First-principles data

At the HSE06 level, monoclinic In₄Ga₂AlAs₇ in C2, no. 5 (under biaxial strain of +0.8% in the (001) plane) shows an a-axis lattice constant of 13.36 Å, a lattice constant b of 5.964 Å, a lattice parameter c of 9.270 Å, a D_calc of 5.220 g/cc, an avg. NN distance rNN of 2.523 Å and a shortest bond length from In to its first coordination sphere of 2.633 Å.

According to PBE+U, Sr4Co6WO16 in Fmm2 has an a-axis lattice constant of 13.83 Å, a lattice constant b of 13.84 Å and a lattice parameter c of 9.804 Å.

According to r2SCAN+D3(BJ), monoclinic TaTi₂S₂Se₄ in Cm, no. 8 (under biaxial strain of -1% in the (001) plane) has an a-axis lattice constant of 5.963 Å, a lattice constant b of 10.32 Å, a lattice parameter c of 6.072 Å, a D_calc of 5.833 g/cc, an avg. NN distance rNN of 2.476 Å and a shortest bond length from Ta to its first coordination sphere of 2.426 Å.

According to r2SCAN, rhombohedral ordered Sn₀.₅Ge₀.₂Si₀.₃ in R3m, no. 160 has an a-axis lattice constant of 4.282 Å, a lattice parameter c of 52.61 Å, a D_calc of 4.908 g/cc and an avg. NN distance rNN of 2.541 Å.

According to r2SCAN, tetragonal KAu₂P in I-42d, no. 122 (under biaxial strain of -1.5% in the (001) plane) has an a-axis lattice constant of 5.706 Å, a lattice parameter c of 14.73 Å, a D_calc of 6.427 g/cc, an avg. NN distance rNN of 2.637 Å, a shortest bond length from K to its first coordination sphere of 3.539 Å and a longest K–X distance (X = first-shell neighbor) of 4.035 Å.

According to r2SCAN, hexagonal zinc(II) sulfide in P6₃mc, no. 186 (at 2.5 GPa) has an a-axis lattice constant of 3.771 Å, a lattice parameter c of 49.29 Å, a D_calc of 4.265 g/cc, an avg. NN distance rNN of 2.309 Å, a shortest bond length from Zn to its first coordination sphere of 2.308 Å and a longest Zn–X distance (X = first-shell neighbor) of 2.314 Å. Experimentally, ZnS (16-layer polytype, P63mc) at ambient pressure has a = 3.82, c = 50.08 Å (diffraction). Experimentally, ZnS (wurtzite 2H, P63mc) at ambient pressure has a density of 4.09 g/cm³ (X-ray density).

At the r2SCAN level, ZrTiO4 in P2/c (-1% biaxial strain in the (010) plane) shows an a-axis lattice constant of 4.858 Å, a lattice constant b of 5.250 Å, a lattice parameter c of 5.002 Å, a D_calc of 5.331 g/cc, an avg. NN distance rNN of 1.920 Å and a shortest bond length from O to its first coordination sphere of 1.846 Å. Experiment gives unstrained ZrTiO4 (orthorhombic, Pbcn) a density of 5.15 g/cm³ (theoretical density from unit cell).

According to r2SCAN, Pb3Cd2Te5 in R-3m has an a-axis lattice constant of 4.494 Å, a lattice parameter c of 54.99 Å, a D_calc of 7.689 g/cc and an avg. NN distance rNN of 3.141 Å.

According to r2SCAN, rhombohedral MoTiCSi in R3m, no. 160 (at 1.5 GPa) has an a-axis lattice constant of 3.064 Å, a lattice parameter c of 19.11 Å, a D_calc of 5.897 g/cc, an avg. NN distance rNN of 2.241 Å, a shortest bond length from Mo to its first coordination sphere of 2.118 Å and a longest Mo–X distance (X = first-shell neighbor) of 2.118 Å.

At the r2SCAN level, cubic SrPtGe in P2₁3, no. 198 shows an a-axis lattice constant of 6.629 Å, a D_calc of 8.102 g/cc and an avg. NN distance rNN of 2.691 Å. As measured, it has a = 6.602 Å.

According to r2SCAN, rhombohedral Rh₂Pt₃Cu₂ in R3m, no. 160 has an a-axis lattice constant of 2.720 Å, a lattice parameter c of 45.79 Å, a D_calc of 15.59 g/cc, an avg. NN distance rNN of 2.627 Å, a shortest bond length from Rh to its first coordination sphere of 2.602 Å and a longest Rh–X distance (X = first-shell neighbor) of 2.745 Å.

According to r2SCAN, cubic magnesium monoxide in Pm-3m, no. 221 has an a-axis lattice constant of 2.617 Å, a D_calc of 3.735 g/cc and an avg. NN distance rNN of 2.266 Å. As measured, MgO (Fm-3m) has a density of 3.58 g/cm³ (Irtran 5).